Simulation summary

With HSE06+D3(BJ), we obtain for ZrS2 [R-3m] (-1.5% biaxial strain in the (0001) plane) a theoretical smallest direct gap of 2.529 eV.
Calculations on Al2Te5 [I4/m] with DFT-PBEsol yield a formation energy from the elements of -0.29 eV per atom.
Calculations on alpha-tellurium dioxide [P41212] with HISS+SOC yield a theoretical smallest direct gap of 4.700 eV. In the lab, it shows a smallest direct gap of 3.79 eV (alpha-TeO2 (paratellurite), powder, diffuse reflectance spectroscopy).
With r2SCAN+D3(BJ), we obtain for titanium trisulfide [P21/m] a theoretical VBM–CBM gap of 0.49 eV. In the lab, it shows an optical gap of 1.07 eV (at an unstated temperature, from the photocurrent's spectrum, on interconnected ribbons).
Calculations on AgPdSn4 [P4/mmm] with HISS+SOC yield a density of states within about 0.2 eV of the Fermi energy of 0.378 states/eV per atom.
Calculations on MgZn2S3 [Imm2] with hybrid DFT (HSE06) yield a theoretical smallest direct gap of 3.707 eV.
Calculations on AlNi7 [I4/mmm] ((100) plane strained biaxially by +1.5%) with DFT-PBEsol (remark: without LO-TO splitting) yield a highest optical phonon frequency at Γ of 342 1/cm.
Calculations on Ga2InN4Sc [Cm] with hybrid DFT (HSE06) yield a volumetric mass density of 6.871 g cm⁻³, an average nearest-neighbor distance ⟨dNN⟩ of 2.120 angstrom, a length of lattice vector a of 10.28 angstrom, a b lattice parameter of 3.115 angstrom, a c-axis length of 5.442 angstrom and a lattice angle β of the conventional cell of 99.79 deg.